Simulation summary

Crystal & Space group & System & experiment & Functional & Remark & Result \\
\hline
Sn3HgCs2Se8 & P2_12_12_1, No. 19 & - & - & r2SCAN+D4 & - & formation energy -0.71 eV/atom \\
Pd (palladium) & - & - & a = 3.89 Å (fcc, 298 K) & vdW-DF3-opt2 & - & lattice constant a 3.909 Å \\
almandine (Al2Fe3Si3O12) & - & - & volume 9.57 Å³/atom (293 K, diffraction) & revPBE+D3 & D3 may have made this false & volume 9.6 Å³/atom \\
CrP4 (chromium tetraphosphide) & C2/c, No. 15 & - & - & rev-vdW-DF2 & - & spin moment of Cr 0.00 μB \\
YbAl2 (ytterbium dialuminide) & Fd-3m, No. 227 & - & a = 7.877 Å (Cu2Mg type) & r2SCAN+D4 & - & lattice constant a 7.797 Å \\
Nowotny–Juza lithium zinc phosphide & - & structure relaxed at the r²SCAN level & band gap 2.04 eV (direct) & r2SCAN with independent particles and HSE06's gap, where absorption reaches 1 per μm & by direct transitions alone, 0.73 eV above the indirect gap & theoretical optical gap 2.62 eV \\
β-disodium disulfide & - & - & formation enthalpy -398 kJ/mol (powder, 298.15 K, experimental value quoted from the National Bureau of Standards tables) & B3LYP & - & formation energy -1.02 eV/atom \\
FePS3 (iron thiophosphate) & C2/m, No. 12 & based on the r²SCAN-rVV10 crystal structure & - & PBEsol+DMFT at 600 K, paramagnetic & - & theoretical band gap 1.40 eV \\
GdMnO3 (gadolinium manganite) & Pnma, No. 62 & - & - & r²SCAN & - & cohesive energy 6.12 eV per atom \\
Pb & Fm-3m & - & volume 30.33 Å³/atom (diffraction) & r2SCAN0 & - & volume 30.6 Å³/atom \\
CoSc2 & I4/mcm, No. 140 & - & volume 19.04 Å³/atom (diffraction) & revTPSS & - & volume 18.1 Å³/atom \\
orthorhombic perovskite strontium zirconium oxide & Pnma, No. 62 & structure relaxed at the r²SCAN level & - & DD-RSH-CAM with spin-orbit coupling & - & theoretical least direct gap 6.65 eV \\
2H-tin(IV) sulfide & - & - & formation enthalpy -167 kJ/mol, or -0.577 eV/atom (298 K) & PBE & - & formation energy -0.38 eV/atom \\
vysotskite (palladium(II) sulfide) & - & - & volume 17.07 Å³/atom (diffraction) & r²SCAN & - & volume 17.4 Å³/atom \\
rhombohedral tetraboron carbide & - & - & - & r²SCAN & of the electrons alone, at long wavelengths & birefringence 0.279 \\
BeAl2O4 (beryllium aluminum oxide) & Pnma, No. 62 & - & band gap 9.0 eV (chrysoberyl, single crystal) & BEEF-vdW & - & theoretical least direct gap 6.30 eV \\
Ba(N3)2 (barium diazide) & P2_1/m, No. 11 & - & - & HSE06+D3 & - & theoretical band gap 5.12 eV \\
La3Ni & Pnma & - & - & PBEsol & - & volume 28.2 Å³/atom \\
β-HfB2O5 & - & - & a = 4.384, b = 6.905, c = 8.973 Å (X-ray diffraction, on the paper's own axes) & LDA & - & lattice constant a 4.338 Å; lattice constant b 6.840 Å; lattice constant c 8.888 Å; cell angle β 90.76 degrees \\
tetragonal BiOI & P4/nmm & - & volume 24.34 Å³/atom (295 K, diffraction) & RPBE & it relaxed far from the starting structure & volume 31.8 Å³/atom \\
Ba4B11O20F & Cmc21 & - & - & LDA & - & formation energy -3.01 eV/atom \\
InBiBa2S5 & Cmc2_1, No. 36 & - & a = 4.253, b = 18.252, c = 12.685 Å (293 K, diffraction, on the paper's own axes) & r²SCAN & - & lattice constant a 4.197 Å; lattice constant b 18.570 Å; lattice constant c 12.924 Å \\
chalcopyrite silver gallium ditelluride & - & - & band gap 1.32 eV & HSEsol & - & theoretical band gap 1.21 eV \\
Sn2Ga2S5 & Pna2_1, No. 33 & - & a = 12.41, b = 6.22, c = 10.88 Å (diffraction, on the paper's own axes) & r2SCAN+D4 & - & lattice constant a 12.494 Å; lattice constant b 6.271 Å; lattice constant c 10.989 Å \\